First-principles data

When YSc2InN4 (space group No. 139) (under uniaxial strain of +1% in the [110] direction) is calculated with r²SCAN, the lattice constant a is 4.695 Å, the lattice constant c is 9.236 Å, the density is 5.705 g/cm³, the mean distance to the nearest neighbour is 2.306 Å, the shortest distance from Sc to its first shell of neighbours is 2.309 Å and the longest distance from Sc to its first shell of neighbours is 2.347 Å. When InAl3N3P (space group No. 6) is calculated with r²SCAN, the lattice constant a is 5.582 Å, the lattice constant b is 3.364 Å, the lattice constant c is 5.840 Å, the density is 4.070 g/cm³, the mean distance to the nearest neighbour is 1.968 Å and the β of the conventional cell is 90.01 °. When TaNiGa (space group No. 216) is calculated with HSE, the lattice constant a is 5.696 Å, the density is 11.12 g/cm³, the mean distance to the nearest neighbour is 2.466 Å and the mean distance from Ta to its 4 nearest neighbours is 2.466 Å. When Rb2ZrClBr5 (space group No. 107) is calculated with HSE, the lattice constant a is 7.703 Å, the lattice constant c is 10.74 Å, the density is 3.633 g/cm³, the mean distance to the nearest neighbour is 2.854 Å and the mean distance from Br to its nearest neighbour is 2.630 Å. We ran r²SCAN on Pb3Sn2S2Se3 (space group R3m) and found that its lattice constant a is 4.266 Å, its lattice constant c is 52.26 Å and its density is 7.015 g/cm³. When Sr2Au4ZnAgAl4 (space group No. 12) (P = 1 GPa) is calculated with r²SCAN, the lattice constant a is 16.71 Å, the lattice constant b is 4.388 Å, the lattice constant c is 7.598 Å, the density is 8.319 g/cm³, the mean distance to the nearest neighbour is 2.717 Å and the shortest distance from Al to its first shell of neighbours is 2.529 Å. We ran r²SCAN on Ca2HfZrSbP3 (space group No. 6) and found that its lattice constant a is 6.830 Å, its lattice constant b is 3.917 Å, its lattice constant c is 7.184 Å, its density is 5.141 g/cm³, its mean distance to the nearest neighbour is 2.733 Å and its β of the conventional cell is 108.4 °. We ran r²SCAN on Ta2IrCo3 (space group No. 166) (remark: doubtful: the cells may be in different spin or electronic states, so their differences needn't come from the stated change) and found that its lattice constant a is 4.714 Å and its lattice constant c is 12.79 Å. When TaMo7 (space group No. 229) is calculated with r²SCAN, the lattice constant a is 6.334 Å, the density is 11.14 g/cm³ and the mean distance to the nearest neighbour is 2.743 Å. When CaBiS2Br (space group No. 12) is calculated with r²SCAN, the lattice constant a is 13.43 Å, the lattice constant b is 4.061 Å, the lattice constant c is 10.12 Å, the density is 4.728 g/cm³, the mean distance to the nearest neighbour is 2.716 Å and the β of the conventional cell is 90.45 °. When RuCuAl4 (space group No. 166) is calculated with r²SCAN, the lattice constant a is 4.083 Å, the lattice constant c is 20.31 Å, the density is 4.630 g/cm³ and the mean distance to the nearest neighbour is 2.501 Å. When AlIn3P2AsSb (space group No. 1) (under uniaxial strain of -1% in the [010] direction) is calculated with HSE, the lattice constant a is 6.027 Å, the lattice constant b is 5.952 Å, the lattice constant c is 7.316 Å, the density is 4.863 g/cm³, the mean distance to the nearest neighbour is 2.495 Å and the shortest distance from As to its first shell of neighbours is 2.487 Å. When CdZn4S5 (space group R3m) is calculated with r²SCAN, the lattice constant a is 3.865 Å, the lattice constant c is 47.88 Å, the density is 4.296 g/cm³ and the mean distance to the nearest neighbour is 2.348 Å. When TiCo2Al3 (space group No. 123) is calculated with r²SCAN, the lattice constant a is 2.809 Å, the lattice constant c is 9.748 Å, the density is 5.327 g/cm³, the mean distance to the nearest neighbour is 2.508 Å and the mean distance from Co to its 8 nearest neighbours is 2.448 Å. When ordered Cd0.5Hg0.5S (space group No. 115) is calculated with HSE, the lattice constant a is 4.179 Å, the lattice constant c is 11.79 Å, the density is 6.085 g/cm³, the mean distance to the nearest neighbour is 2.554 Å, the shortest distance from Cd to its first shell of neighbours is 2.549 Å and the longest distance from Cd to its first shell of neighbours is 2.551 Å. As measured, ZrPtSi (Pnma) has a = 6.597, b = 3.902, c = 7.54 Å (powder XRD, on the paper's own axes). We ran r²SCAN on ZrPtSi (space group No. 62) and found that its lattice constant a is 6.629 Å, its lattice constant b is 3.914 Å, its lattice constant c is 7.566 Å, its density is 10.64 g/cm³ and its mean distance to the nearest neighbour is 2.579 Å. When RbNbSe3 (space group No. 36) ((001)-plane biaxial strain: -1%) is calculated with r²SCAN, the lattice constant a is 7.405 Å, the lattice constant b is 12.69 Å, the lattice constant c is 6.199 Å, the density is 4.736 g/cm³, the mean distance to the nearest neighbour is 2.677 Å and the shortest distance from Se to its first shell of neighbours is 2.411 Å. Experimentally, NbPt2 (Immm) has a = 2.801, b = 3.951, c = 8.459 Å (diffraction, on the paper's own axes). We ran r²SCAN on NbPt2 (space group No. 71) ((001)-plane biaxial strain: +0.8%) and found that its lattice constant a is 2.829 Å, its lattice constant b is 4.002 Å, its lattice constant c is 8.466 Å, its density is 16.74 g/cm³, its mean distance to the nearest neighbour is 2.800 Å and its shortest distance from Nb to its first shell of neighbours is 2.820 Å. When Mg2Cu3Ge (space group R-3m) is calculated with r²SCAN, the lattice constant a is 5.014 Å, the lattice constant c is 12.01 Å, the density is 5.940 g/cm³ and the mean distance to the nearest neighbour is 2.614 Å. We ran r²SCAN on ZrNb2C2 (space group Immm) and found that its lattice constant a is 3.247 Å, its lattice constant b is 4.369 Å, its lattice constant c is 9.982 Å, its density is 7.060 g/cm³ and its mean distance to the nearest neighbour is 2.212 Å. We ran GGA-PBEsol on RbTaSCl4 (space group C2) (-1% biaxial strain in the (010) plane) and found that its lattice constant a is 11.49 Å, its lattice constant b is 5.148 Å, its lattice constant c is 6.957 Å, its density is 3.827 g/cm³, its mean distance to the nearest neighbour is 2.455 Å and its shortest distance from Cl to its first shell of neighbours is 2.356 Å. We ran r²SCAN on In4GaAl3Sb8 (space group No. 119) and found that its lattice constant a is 8.980 Å, its lattice constant c is 12.74 Å, its density is 5.120 g/cm³ and its mean distance to the nearest neighbour is 2.721 Å. When MgLaAgSi2 (space group No. 22) is calculated with r²SCAN, the lattice constant a is 6.094 Å, the lattice constant b is 6.098 Å, the lattice constant c is 10.99 Å, the density is 5.324 g/cm³, the mean distance to the nearest neighbour is 2.663 Å and the mean distance from Si to its 5 nearest neighbours is 2.604 Å. When CoPdGe4 (space group R-3m) (-2% biaxial strain in the (0001) plane) is calculated with r²SCAN, the lattice constant a is 3.960 Å, the lattice constant c is 21.55 Å, the density is 7.760 g/cm³, the mean distance to the nearest neighbour is 2.446 Å, the shortest distance from Co to its first shell of neighbours is 2.405 Å and the longest distance from Co to its first shell of neighbours is 2.443 Å. We ran r2SCAN+rVV10 on SnGeSSe (space group No. 31) and found that its lattice constant a is 3.869 Å, its lattice constant b is 11.14 Å, its lattice constant c is 4.483 Å, its density is 5.195 g/cm³, its mean distance to the nearest neighbour is 2.591 Å and its mean distance from Se to its 3 nearest neighbours is 2.569 Å. We ran HSE on Ga4PAs2Sb (space group No. 82) and found that its lattice constant a is 5.742 Å, its lattice constant c is 11.47 Å, its density is 5.105 g/cm³, its mean distance to the nearest neighbour is 2.445 Å, its shortest distance from As to its first shell of neighbours is 2.454 Å and its longest distance from As to its first shell of neighbours is 2.490 Å. As measured, CsCaCl3 (Pm-3m) has a density of 2.9 g/cm³. When CsCaCl3 (space group No. 127) is calculated with r²SCAN, the lattice constant a is 7.647 Å, the lattice constant c is 5.414 Å, the density is 2.930 g/cm³, the mean distance to the nearest neighbour is 2.913 Å and the mean distance from Cl to its 2 nearest neighbours is 2.707 Å. Experimentally, CrCoPt2 (P4/mmm) has a = 3.819, c = 3.746 Å (diffraction). When CrCoPt2 (space group No. 123) is calculated with r²SCAN (remark: doubtful), the lattice constant a is 3.910 Å and the lattice constant c is 3.675 Å. When FrAu3Se2 (space group No. 12) is calculated with GGA-PBEsol, the lattice constant a is 10.82 Å, the lattice constant b is 6.247 Å, the lattice constant c is 5.379 Å, the density is 8.879 g/cm³, the mean distance to the nearest neighbour is 2.660 Å and the mean distance from Se to its 3 nearest neighbours is 2.442 Å. When AuSnSb2 (space group No. 65) is calculated with GGA-PBEsol, the lattice constant a is 5.882 Å, the lattice constant b is 8.257 Å, the lattice constant c is 4.154 Å, the density is 9.205 g/cm³ and the mean distance to the nearest neighbour is 2.810 Å. When ordered Sc0.75In0.25N (space group No. 221) (under uniaxial strain of -2% in the [111] direction) is calculated with r²SCAN, the lattice constant a is 4.536 Å, the density is 5.442 g/cm³, the mean distance to the nearest neighbour is 2.268 Å, the shortest distance from N to its first shell of neighbours is 2.268 Å, the longest distance from N to its first shell of neighbours is 2.268 Å and the mean transverse strain is 0.402 %. We ran r²SCAN on Hg3ZnSe4 (space group Amm2) (at 2 GPa) and found that its lattice constant a is 4.205 Å, its lattice constant b is 8.478 Å, its lattice constant c is 12.02 Å, its density is 7.620 g/cm³, its mean distance to the nearest neighbour is 2.541 Å and its mean distance from the Se site to its 4 nearest neighbours is 2.595 Å.